Calculated properties

When CsHgIn6 (R-3m) is calculated with DFT-r2SCAN, the mean atomic volume is 33.2 Å³/atom.
We ran PBE0 on La3YO6 (R-3, no. 148) and found that its mean atomic volume is 17.4 Å³/atom.
We ran DFT-r2SCAN on SnSi2O6 (C2/c) and found that its mean atomic volume is 12.1 Å³/atom.
We ran r²SCAN+rVV10 on La2TmSi2 (P4/mbm) and found that its mean atomic volume is 26.2 Å³/atom.
We ran DFT-r2SCAN on Mg3MnNi2 (Fd-3m) and found that its mean atomic volume is 15.7 Å³/atom.
We ran vdW-DF3-opt2 on Bi2MgTe4 (R-3m) and found that its mean atomic volume is 32.3 Å³/atom.
When Cu2SnSeS2 (Cc) is calculated with DFT-HSE06, the mean atomic volume is 21.4 Å³/atom.
We ran r²SCAN+rVV10 on BiNiSe (F-43m, no. 216) and found that its mean atomic volume is 21.0 Å³/atom.
We ran DFT-r2SCAN on Sr5Bi2Te2S6 (P-3m1, no. 164) and found that its mean atomic volume is 29.6 Å³/atom.
We ran r²SCAN+U on V25O32 (P1, no. 1) and found that its mean atomic volume is 10.4 Å³/atom.
We ran DFT-r2SCAN on Fe2Ga3 (P-3m1, no. 164) and found that its mean atomic volume is 14.7 Å³/atom.
We ran r²SCAN+U on Li2NiW2O8 (P-1, no. 2) and found that its mean atomic volume is 10.3 Å³/atom. As measured, it has a volume of 10.34 Å³/atom (diffraction).
When β-calcium nitride is calculated with DFT-HSE06, the mean atomic volume is 18.1 Å³/atom.
We ran DFT-r2SCAN on Hf5Ge3N (P63/mcm) and found that its mean atomic volume is 16.7 Å³/atom.
We ran DFT-r2SCAN on SrCu3Si2 (P6/mmm, no. 191) and found that its mean atomic volume is 16.0 Å³/atom.
When MgZr4C3 (P63/mmc) (no spin) is calculated with DFT-r2SCAN, the mean atomic volume is 16.2 Å³/atom.
We ran DFT-r2SCAN on CoSb2-type rhodium diphosphide and found that its mean atomic volume is 15.1 Å³/atom.
We ran r²SCAN+rVV10 on LiHfSe2 (P-3m1, no. 164) and found that its mean atomic volume is 19.5 Å³/atom.
When Ge3Te4 (R-3m, no. 166) is calculated with optB86b-vdW, the mean atomic volume is 27.4 Å³/atom.
When Ag5Te4 (I4/m) is calculated with r²SCAN+rVV10, the mean atomic volume is 23.8 Å³/atom.
When CaPdGe (Pnma) is calculated with DFT-r2SCAN, the mean atomic volume is 19.8 Å³/atom.
We ran DFT-r2SCAN on Mg2HgS3 (Fdd2, no. 43) and found that its mean atomic volume is 23.7 Å³/atom.
We ran DFT-r2SCAN on MgCu2Ga3 (P4/mmm, no. 123) and found that its mean atomic volume is 16.1 Å³/atom.
When SiSe (silicon monoselenide) (Cmc2_1, no. 36) is calculated with r²SCAN+rVV10, the mean atomic volume is 24.4 Å³/atom.